Computed values

formula & space group & theory & result & experiment \\
\hline
anhydrous carnotite (KUVO$_{6}$) & - & r²SCAN & volume per atom 15.9 Å3/atom & volume 15.65 Å³/atom (diffraction) \\
KKrTeF$_{7}$ & Cmcm & r²SCAN & density ρ 3.12 g/cm^3; atomization energy per atom 3.04 eV atom⁻¹ & - \\
PmMg$_{15}$Pb$_{8}$ & F$\bar{4}$3m & r²SCAN & volume per atom 27.3 Å3/atom & - \\
C$_{8}$H$_{10}$O$_{2}$S$_{2}$ & P1 & r2SCAN+D4 & volume per atom 10.4 Å3/atom & - \\
RbPO3 & C2221 & r²SCAN & density ρ 3.18 g/cm^3; energy relative to the most stable decomposition products 21 meV/atom; atomization energy per atom 4.94 eV atom⁻¹ & - \\
WCrB & P$\bar{6}$2m & GGA-PBE & volume per atom 10.8 Å3/atom & - \\
triclinic CuB3Se5 & No. 1 & HSE & calculated band gap 2.48 eV & - \\
KClO$_{3}$ & Pnma & r²SCAN & volume per atom 17.0 Å3/atom & volume 17.35 Å³/atom (296 K, diffraction) \\
SO2 & Aea2 & r2SCAN+rVV10 & calculated E$_{g}$ (direct) 3.57 eV & - \\
Ag$_{2}$VO$_{4}$ & P$\bar{1}$ & HSE & calculated band gap 1.04 eV & - \\
ScPtSi & Pnma & r²SCAN & bulk modulus of elasticity 161 GPa; modulus of rigidity (G) 67 GPa; elastic modulus (E) 177 GPa & - \\
MnSiN$_{2}$ & P$\bar{4}$m2 & r2SCAN+rVV10 & E$_{f}$ -1.05 eV atom⁻¹ & - \\
CsCl-type LiAu & - & r²SCAN & density ρ 11.44 g/cm^3; energy relative to the most stable decomposition products -32 meV/atom; atomization energy per atom 3.03 eV atom⁻¹; N(E$_{F}$) 0.22 per eV per atom & - \\
SrMnO$_{3}$ & P6$_{3}$/mmc & r2SCAN+U & density ρ 5.12 g/cm^3 & - \\
KMnS$_{2}$ & C2/c & r2SCAN+rVV10 & E$_{f}$ -1.13 eV atom⁻¹ & - \\
MnFe$_{2}$O$_{2}$F$_{4}$ & P4$_{2}$/mnm & r2SCAN+U+rVV10 & E$_{f}$ -2.35 eV atom⁻¹ & - \\
Hf$_{2}$Pt$_{2}$InSb & I$\bar{4}$2d & GGA-PBE & E$_{f}$ -0.89 eV atom⁻¹ & - \\
Co$_{7}$O$_{10}$ & C2/m & r2SCAN+rVV10 & maximum local magnetic moment 2.63 μB; J$_{s}$ 0.51 T; magnitude of the spin polarization at the Fermi level 99 %; energetic preference for ferromagnetism over the lowest-lying alternative ordering 9 meV per magnetic atom & - \\
TiO$_{2}$ & C2/m & r2SCANh & calculated E$_{g}$ (direct) 4.51 eV; density ρ 3.25 g/cm^3; energy relative to the most stable decomposition products 42 meV/atom & TiO2 (anatase, I41/amd): smallest direct gap 3.5 eV; TiO2 (phase not stated): density 4.26 g/cm³ \\
Sr$_{2}$CmTaO$_{6}$ & P2$_{1}$ & r²SCAN & maximum local magnetic moment 6.37 μB; J$_{s}$ 0.00 T; energetic preference for ferromagnetism over the lowest-lying alternative ordering -4 meV per magnetic atom & - \\
FeInS$_{3}$ & Cmcm & r²SCAN & maximum local magnetic moment 3.38 μB; J$_{s}$ 0.00 T; energetic preference for ferromagnetism over the lowest-lying alternative ordering -349.1 meV per magnetic atom & - \\
NaCrSi2O6 & C2/c & GGA-PBE & modulus of rigidity (G) 70.7 GPa; elastic modulus (E) 177 GPa & - \\
RbFe2F6 & Pnma & r²SCAN & total magnetic moment per atom 0.02 μB/atom & - \\
Na$_{2}$CoF$_{6}$ & P4$_{2}$/mnm & r2SCAN+U & volume per atom 12.8 Å3/atom & - \\